Hf₂VPd₂ (No. 139); MACE-MPA-0 (machine-learned potential); average volume per atom: 17.4 Å³/atom
GaAl₃As₂PSb (No. 8); PET-OMat-S (machine-learned potential); average volume per atom: 24.4 Å³/atom
Sc₄HfZrCo₆ (No. 139); r2SCAN+rVV10; average volume per atom: 15.6 Å³/atom
TaFeIr₂ (No. 119); DFT (LDA) (remark: not the ground state; doubtful); average volume per atom: 13.7 Å³/atom
CdNi (No. 166); DFT-PBEsol; average volume per atom: 14.9 Å³/atom [measured: CdNi (Fd-3m): volume 15.39 Å³/atom (diffraction)]
Ti2WC2 (R3m); r2SCAN+SOC; average volume per atom: 11.6 Å³/atom
MnAlSn (No. 62); DFT-HSE06; average volume per atom: 15.1 Å³/atom
HfSi5C4Ge2 (P3m1); DFT-PBEsol; average volume per atom: 13.9 Å³/atom